DFT results

## RuPt2 [I4/mmm], (001) surface, 5.8 Å film
rev-vdW-DF2 results
calculated bandgap: 0.00 eV

## HfTe₄ [P4/mcc]
HSE results
calculated bandgap: 0.00 eV

## Re2SSeTe2 [P-1]
HSE06+D3(BJ) results
calculated bandgap: 1.12 eV

## Au₆Ag₅Ge [C2/m], (010) face, 13.0 Å thick film
HSE12s results
calculated bandgap: 0.00 eV

## ScAuZnAl [F4̄3m], (110) face, 6.8 Å thick film
HSE results
calculated bandgap: 0.00 eV

## Zr3Ta2AlC2 [P3m1], (11-20) surface, 6.3 Å film
HSE results
calculated bandgap: 0.00 eV

## RuBiO₄ [P2₁/c]
HSE results
calculated bandgap: 0.00 eV

## CaSn2Ge2O9 [C2]
HSE results
calculated bandgap: 4.15 eV

## Ac₂SiBr₂ [P3̄m1], two-dimensional crystal, 1-layer-thick film
HSE06+D3(BJ) results
calculated bandgap: 0.95 eV

## Si₄C₃Ge [Pmc2₁], (110) face, 8.6 Å thick film
HSE results
calculated bandgap: 1.65 eV

## Ba₃Si₂As₄ [C2/c], (001) face, 12.9 Å thick film
r2SCAN+D4 results
calculated bandgap: 1.07 eV

## Hf₂S [P3̄m1], (112̄0) face, 6.8 Å thick film
GGA-PBEsol results
calculated bandgap: 0.00 eV

## K₄In₃GaS₈ [P1]
HSE results
calculated bandgap: 3.27 eV

## Ag₂HgSiOTeSe₂ [Cm]
HSE results
calculated bandgap: 0.98 eV

## Zr₂N [P3̄m1], (101̄0) face, 14.1 Å thick film
WC results
calculated bandgap: 0.00 eV

## alpha-Sn, (311) face, H-passivated thin film, t = 9.9 Å
HSE results
calculated bandgap: 1.28 eV
measured: bulk Sn (α, Fd-3m): band gap = 0.0 eV (300 K)

## AgGaTe₂ [P2₁/c], (100) face, 7.6 Å thick film
HSE results
calculated bandgap: 2.25 eV
measured: bulk AgGaTe2 (chalcopyrite, I-42d): band gap = 1.32 eV (direct)

## Rb2MgCl2Br2 [I4/mmm], (100) surface, 7.5 Å film
vdW-DF-cx results
calculated bandgap: 3.71 eV

## Ga₂Al₃N₅ [I4/mmm], (001) face, 10.3 Å thick film
GGA-PBEsol results
calculated bandgap: 2.50 eV
measured: Al0.6Ga0.4N (alloy, wurtzite, P63mc): band gap = 4.72 eV (film, 295 K, optical transmission)

## Hf₃TiS₂Se₆ [C2/m], two-dimensional crystal, 2-layer stack
r²SCAN results
calculated bandgap: 0.39 eV

## MoRu₂, (0001) slab, roughly 13 Å in thickness, outermost Ru sites occupied by Fe
PBEsol+SOC results
calculated bandgap: 0.00 eV

## Sc₂CuS [Cmcm]
HSE results
calculated bandgap: 0.00 eV

## BaCaZn [P4/nmm]
GGA-PBEsol results
calculated bandgap: 0.00 eV

## Nb2SnPb3 [Fdd2]
HSE results
calculated bandgap: 0.00 eV

## DySe, (001) slab, roughly 12 Å in thickness, outermost Dy sites occupied by Y
GGA-PBEsol results
calculated bandgap: 0.00 eV

## Mn₅Fe [Cmmm]
r²SCAN results
remark: doubtful
calculated bandgap: 0.00 eV

## ScAsS [P4/nmm]
GGA-PBEsol results
calculated bandgap: 0.00 eV

## Hf₆ZrTiN₂ [Fm3̄m]
HSE results
calculated bandgap: 0.00 eV

## Ru₂NiAl₃ [P4/mmm]
HSE results
calculated bandgap: 0.00 eV

## ZnCd5Se3S3 [Pm]
M06-SX results
calculated bandgap: 1.98 eV

## YFBr₂ [Immm]
optB86b-vdW results
calculated bandgap: 3.58 eV

## Nb₆BiSb [Pm3̄]
r²SCAN results
calculated bandgap: 0.00 eV